DFT results

formula & symmetry & experiment & method & result \\
\hline
hexagonal ScHCl$_2$ & P6$_3$/mmc, hexagonal & - & r2SCAN + spin-orbit coupling & SOC-induced valence-band spin splitting 0.00 meV; k-linear spin-splitting coefficient of the valence band 0.00 eV Å; conduction band spin-splitting energy 0.00 meV; spin-splitting parameter α of the conduction band 0.00 eV Å \\
cubic NbFe$_5$ & F$\bar{4}$3m, cubic & - & DFT (r2SCAN) & perceptual lightness L* 82; a* (CIELAB colour) 0.00; color parameter b* 9; C* 9 \\
tetragonal EuAu$_2$GeSi & I4mm, tetragonal & - & hybrid DFT (HSE06) & calculated bandgap energy 0.0 eV \\
rhombohedral La$_2$Ni$_{16}$Ga & R3m, rhombohedral & - & DFT (r2SCAN) & La 5d orbital occupancy per atom 2.5; centroid of the occupied La 5d PDOS (E$_F$ = 0) -2.90 eV; La 4f orbital occupancy per atom 0.2; centroid of the occupied La 4f PDOS (E$_F$ = 0) -1.86 eV; Ni 3d orbital occupancy per atom 8.8; centroid of the occupied Ni 3d PDOS (E$_F$ = 0) -2.03 eV \\
tetragonal RbPbIBr$_2$ & P4/mbm, tetragonal & - & r2SCAN+rVV10 & ΔE(VB1–VB2) 0.85 eV \\
Y4ZrIr5 & P4/mmm & - & DFT (r2SCAN) & average volume per atom 20 Å^3/atom \\
trigonal LiTlCeBr$_6$ & P$\bar{3}$1c, trigonal & - & r2SCAN+rVV10 shifted to the HSE06 gap & refractive index at 589 nm (E ⊥ c) 2.69; c-axis refractive index at 589 nm 2.48 \\
cubic TiNiPdIn & F$\bar{4}$3m, cubic & - & DFT (r2SCAN) & plasma energy ħω_p 3.93 eV; RMS Fermi velocity 3.23 ×10⁵ m/s; resistivity–mean free path product (ρλ) 10.9 ×10⁻¹⁶ Ω m² \\
monoclinic KTaS$_5$ & P2$_1$/c, monoclinic & volume 23.05 Å³/atom (diffraction) & DFT (r2SCAN) & average volume per atom 24 Å^3/atom \\
hexagonal Hf$_6$FeBi$_2$ & P$\bar{6}$2m, hexagonal & - & DFT (r2SCAN) & net magnetization 0.0 μB per atom \\
monoclinic BiGaCrO$_5$ & C2/c, monoclinic & - & hybrid DFT (HSE06) & calculated smallest direct gap 0.90 eV \\
monoclinic K$_2$SrCdF$_6$ & P2$_1$/c, monoclinic & - & DFT (r2SCAN) & r2SCAN gap without SOC 5.68 eV \\
Sr2GeSbAs & P21/m & - & r2SCAN+rVV10 & Ge 4s orbital occupancy per atom 1.6; centroid of the occupied Ge 4s PDOS (E$_F$ = 0) -8.73 eV; Ge 4p orbital occupancy per atom 2.9; Sb 5s orbital occupancy per atom 1.7; centroid of the occupied Sb 5s PDOS (E$_F$ = 0) -9.20 eV; Sb 5p orbital occupancy per atom 4.0 \\
orthorhombic C$_6$H$_7$O$_2$P & Pna2$_1$, orthorhombic & - & r2SCAN+rVV10 & E_above_hull 138 meV/atom; cohesive energy E$_c$ 4.88 eV atom⁻¹; density ρ 1.55 g/cm^3 \\
orthorhombic TlCuPu$_2$S$_4$ & Cmcm, orthorhombic & - & DFT (r2SCAN) & Cu–S nearest-neighbor distance 2.31 Å; Pu–S nearest-neighbor distance 2.76 Å; Tl–S nearest-neighbor distance 3.21 Å \\
orthorhombic HfZrNi$_2$ & Amm2, orthorhombic & - & DFT (r2SCAN) & plasma energy ħω_p 3.72 eV; RMS Fermi velocity 4.20 ×10⁵ m/s; resistivity–mean free path product (ρλ) 15.7 ×10⁻¹⁶ Ω m²; lowest Drude plasma frequency 3.38 eV; max. plasma freq. 4.19 eV; product of resistivity and electron mean free path along the most favourable axis 12.3 ×10⁻¹⁶ Ω m² \\
hexagonal La$_3$Ni$_2$Pt$_{13}$ & P6/mmm, hexagonal & - & DFT (r2SCAN) & local magnetic moment on Ni 0.41 Bohr magnetons \\
rhombohedral Fe$_2$ScTiO$_6$ & R3, rhombohedral & - & r2SCAN+U & average volume per atom 11 Å^3/atom \\
tetragonal Ag$_2$Au$_6$Zn & P4$_2$/mnm, tetragonal & - & DFT (r2SCAN) & bare Drude plasma energy 7.26 eV; minimum unscreened plasma energy over polarizations 6.92 eV; localized surface plasmon resonance quality factor −ε$_1$/ε$_2$ at 633 nm 4.5; total solar absorptance of an opaque surface 18 %; luminous transmittance T$_{lum}$ for a 10 nm thin film 58 %; width of the hyperbolic frequency range 0.00 eV \\
monoclinic La$_2$ZnSn$_2$ & C2/m, monoclinic & - & DFT (r2SCAN) & Sn 5s orbital occupancy per atom 1.4; centroid of the occupied Sn 5s PDOS (E$_F$ = 0) -7.49 eV; Sn 5p orbital occupancy per atom 3.0; centroid of the occupied Sn 5p PDOS (E$_F$ = 0) -2.21 eV \\
Pb2GeS4 & P21/c & - & r2SCAN+rVV10 & E_above_hull 0.0 meV/atom; cohesive energy E$_c$ 3.81 eV atom⁻¹; density ρ 5.72 g/cm^3; formation energy per atom including spin-orbit coupling -0.516 eV atom⁻¹ \\
tetragonal Ta$_9$O$_{21}$(AsO$_4$) & I$\bar{4}$, tetragonal & - & DFT (r2SCAN) & E_above_hull 0.0 meV/atom; cohesive energy E$_c$ 7.09 eV atom⁻¹; density ρ 7.41 g/cm^3; formation energy per atom including spin-orbit coupling -2.929 eV atom⁻¹ \\
tetragonal Y$_2$RhAu & P4/mmm, tetragonal & - & DFT (r2SCAN) & average partial charge on yttrium by Bader partitioning 1.68 e; average partial charge on rhodium by Bader partitioning -1.67 e; average partial charge on gold by Bader partitioning -1.68 e \\
tetragonal Ir$_2$FeGa & I4/mmm, tetragonal & - & DFT (r2SCAN) & average partial charge on iridium by Bader partitioning -0.85 e; average partial charge on iron by Bader partitioning 0.88 e; average partial charge on gallium by Bader partitioning 0.82 e \\